* Sc3HfIrPt3BiSb3 in R3m, (02-21) slab: DFT (r2SCAN) (remark: may be polar) surface energy 1.52 J/m2
* GaTi4SbO12 in P2/m: r²SCANh energy of formation -2.83 eV/atom
* Rh3V2O10 in P21/c: PBEsol+DMFT at 600 K magnetic ions' share of the states at the poorer edge of the gap by DMFT, taken as 0 if there is no gap or a wide band sets it 0.00 %
* NbRuIn2Sn3 in Fmm2: DFT (r2SCAN) density 8.27 g/cm³, energy above competing phases 95 meV/atom, cohesive energy 3.98 eV/atom, states at Fermi level 0.41 per eV per atom
* TmB12C2 in Immm: DFT (r2SCAN) volume 7.6 Å³/atom
* diiridium trioxide in Pm: DFT (r2SCAN) (remark: the magnetic order is undecided) net moment 0.01 μB/atom
* HfCuAg2 in P4: DFT (r2SCAN) density 11.01 g/cm³, energy above competing phases 75 meV/atom, cohesive energy 4.02 eV/atom, states at Fermi level 0.32 per eV per atom
* CeCoB4 in P4/mmm: DFT (r2SCAN) shear modulus 167.6 GPa, Young's modulus 393 GPa
* Ga2GeSb in Cm: r²SCAN+rVV10 energy of formation -0.07 eV/atom
* LuRu2 in P63/mmc: DFT (r2SCAN) energy of formation -0.39 eV/atom
* Sc6Si in R-3: DFT (r2SCAN) energy of formation -0.05 eV/atom
* CsRbKAuPb3Sn in Pc: r²SCAN+rVV10 bulk modulus 17 GPa
* SrGe4 in R-3m: DFT (r2SCAN) volume 24.6 Å³/atom
* Re4OsC in Pmm2: DFT (r2SCAN) volume 13.0 Å³/atom
* strontium indium oxide in Cmcm: DFT (r2SCAN) energy of formation -2.20 eV/atom
* Sr2O(O3) in P42: DFT (r2SCAN) density 3.10 g/cm³, cohesive energy 4.24 eV/atom; vs measured: Sr2O(O3) (I4/mmm): density = 4.78 g/cm³
* NaSrAs in P4/nmm, (001) surface: DFT (r2SCAN) surface energy 0.57 J/m2
* MoBr2F in C2/c: r²SCAN+U+rVV10 bulk modulus 34 GPa
* Cs2PbCdO4 in I-4, (112) slab: DFT (r2SCAN) surface energy 0.49 J/m2
* BiRhO3 in Fd-3m: DFT (r2SCAN) net moment 0.00 μB/atom
* CuV2S4 in Fd-3m, double counting: fixed, bands: r2scan, kelvin: 600: r²SCAN+DMFT at 600 K with a fixed double counting, paramagnetic paramagnet's gap by DMFT 0.0 eV, paramagnet's largest lasting local moment along one axis by DMFT 1.12 μB, largest instantaneous local moment along one axis by DMFT 2.04 μB; vs measured: CuV2S4 (spinel, Fd-3m): band gap = 0 eV (a metal, no gap)
* Fe3Sb in P63/mmc, (11-20) surface: DFT (r2SCAN) surface energy 1.06 J/m2
* Mo3Mn in P4/mmm, (111) surface: DFT (r2SCAN) work function 4.32 eV
* Pt2CrTiO6 in Cmmm: r²SCAN+U volume 11.3 Å³/atom
* germanium disulphide in P1: hybrid DFT (HSE06) energy of formation -0.38 eV/atom; vs measured: GeS2 (P21/c): formation enthalpy = -125 kJ/mol, or -0.431 eV per atom (at 298 K, by fluorine bomb calorimetry)
* Be23Si5N22 in Pmm2: diffusion Monte Carlo on cohesion (with LDA's fixed nodes) cohesive energy by diffusion Monte Carlo 5.40 eV per atom
* AgAlTi2O6 in C2/m: DFT (r2SCAN) density 4.99 g/cm³, energy above competing phases 29 meV/atom, cohesive energy 6.13 eV/atom
* Sr2Zn2(SO4)3S in P-1, no spin: DFT (r2SCAN) energy of formation -1.96 eV/atom
* LaV2Ag in Pmma: DFT (r2SCAN) density 6.80 g/cm³, energy above competing phases 52 meV/atom, cohesive energy 4.12 eV/atom, states at Fermi level 1.01 per eV per atom
* Li8Mn3Si4O15 in P21: r²SCAN+U volume 10.3 Å³/atom
* ordered Sr0.5Ca0.5S in Pmmn: hybrid DFT (HSE06) calculated band gap 3.42 eV
* Mn2IrPd2 in Cmmm: DFT (r2SCAN) (remark: the magnetic order is undecided) net moment 0.11 μB/atom